* Al$_{2}$Y$_{2}$Sc$_{3}$N$_{7}$ (R$\bar{3}$m, rhombohedral): PBEsol (remark: without LO-TO splitting) maximum zone-center phonon frequency (no LO-TO splitting) 674 1/cm
* PbNb$_{5}$ (Cmmm, orthorhombic): MACE-MPA-0 (machine-learned potential) (remark: without LO-TO splitting) maximum zone-center phonon frequency (no LO-TO splitting) 198 1/cm
* BaB$_{2}$GeO$_{6}$ (R$\bar{3}$, rhombohedral), -1.5% axial strain in the [0001] direction: PBEsol (remark: without LO-TO splitting) maximum zone-center phonon frequency (no LO-TO splitting) 1223 1/cm
* orthorhombic lanthanum tantalate, -1.5% biaxial strain parallel to (100): r2SCAN (remark: without LO-TO splitting) maximum zone-center phonon frequency (no LO-TO splitting) 842 1/cm [experiment: unstrained LaTaO4 (P21/c): highest zone-centre phonon = 832 cm⁻¹ (polycrystal, 97.5% dense, infrared reflectivity fit)]
* Ga$_{2}$Al$_{3}$PBi$_{4}$ (R3m, rhombohedral), with the lattice vectors of Ga$_{2}$Al$_{3}$PSb$_{4}$: PET-OMat-S (machine-learned potential) (remark: without LO-TO splitting) maximum zone-center phonon frequency (no LO-TO splitting) 435 1/cm
* cadmium thioaluminate (P$\bar{4}$2m, tetragonal), with the lattice vectors of MgAl$_{2}$S$_{4}$: r2SCAN (remark: without LO-TO splitting) maximum zone-center phonon frequency (no LO-TO splitting) 484 1/cm [experiment: unstrained CdAl2S4 (I-4): highest zone-centre phonon = 446.9 cm⁻¹ (single crystal, Raman scattering at room temperature)]
* Cd2Si2PSbAs2 (C2), -1% uniaxial strain along [010]: PET-MAD-S 1.6 (machine-learned potential) (remark: without LO-TO splitting) maximum zone-center phonon frequency (no LO-TO splitting) 441 1/cm
* Rh4As4SO3 (Cm): PBEsol (remark: without LO-TO splitting) maximum zone-center phonon frequency (no LO-TO splitting) 561 1/cm
* Pb$_{2}$Cu$_{2}$ScCa (P$\bar{3}$m1, trigonal), +1% biaxial strain parallel to (0001): r2SCAN (remark: without LO-TO splitting) maximum zone-center phonon frequency (no LO-TO splitting) 209 1/cm
* Cu2HgSnSe3Te (Cm), -1.5% biaxial strain in the (010) plane: r2SCAN (remark: without LO-TO splitting) maximum zone-center phonon frequency (no LO-TO splitting) 226 1/cm
* IrHf (P4/mmm, tetragonal): HSE06 (remark: without LO-TO splitting) maximum zone-center phonon frequency (no LO-TO splitting) 136 1/cm
* monochlorosilane (Cmc2$_{1}$, orthorhombic), under 4 GPa: PBEsol+D3 (remark: without LO-TO splitting) maximum zone-center phonon frequency (no LO-TO splitting) 2292 1/cm
* InAgZr (F$\bar{4}$3m, cubic): r2SCAN (remark: without LO-TO splitting) maximum zone-center phonon frequency (no LO-TO splitting) 185 1/cm
* Bi2STeBr2 (P3m1), on the lattice of Bi2STeCl2: PET-MAD-S 1.6+D3(BJ) (machine-learned potential) (remark: without LO-TO splitting) maximum zone-center phonon frequency (no LO-TO splitting) 253 1/cm
* ZnMg$_{3}$S$_{2}$Te$_{2}$ (Pmm2, orthorhombic): PET-MAD-S 1.6 (machine-learned potential) (remark: without LO-TO splitting) maximum zone-center phonon frequency (no LO-TO splitting) 348 1/cm
* K$_{3}$RbN$_{4}$F$_{2}$ (Cm, monoclinic), under 10 GPa: r2SCAN (remark: without LO-TO splitting) maximum zone-center phonon frequency (no LO-TO splitting) 1981 1/cm
* Ti$_{2}$SiN (R$\bar{3}$m, rhombohedral): r2SCAN (remark: without LO-TO splitting) maximum zone-center phonon frequency (no LO-TO splitting) 609 1/cm
* ScBiS2 (C2/c), -2.4% uniaxial strain along [010], other dimensions held: MACE-MPA-0 (machine-learned potential) (remark: without LO-TO splitting) maximum zone-center phonon frequency (no LO-TO splitting) 339 1/cm
* ordered BaMg$_{1.5}$Zn$_{0.5}$ (R$\bar{3}$m, rhombohedral): HSE06 (remark: without LO-TO splitting) maximum zone-center phonon frequency (no LO-TO splitting) 210 1/cm
* InZnGe$_{3}$ (Cm, monoclinic): r2SCAN (remark: without LO-TO splitting) maximum zone-center phonon frequency (no LO-TO splitting) 234 1/cm
* Au$_{3}$RhTi$_{4}$ (I4/mmm, tetragonal): r2SCAN (remark: without LO-TO splitting) maximum zone-center phonon frequency (no LO-TO splitting) 276 1/cm
* CoSiN$_{2}$ (P6$_{3}$/mmc, hexagonal), with the lattice vectors of CoCN$_{2}$: HSE06 (remark: without LO-TO splitting) maximum zone-center phonon frequency (no LO-TO splitting) 1441 1/cm
* Rh$_{6}$MoTa (P$\bar{6}$m2, hexagonal): SevenNet-0 (machine-learned potential) (remark: without LO-TO splitting) maximum zone-center phonon frequency (no LO-TO splitting) 192 1/cm
* AlB2-type yttrium diboride (P6/mmm, hexagonal): LDA (remark: without LO-TO splitting) maximum zone-center phonon frequency (no LO-TO splitting) 641 1/cm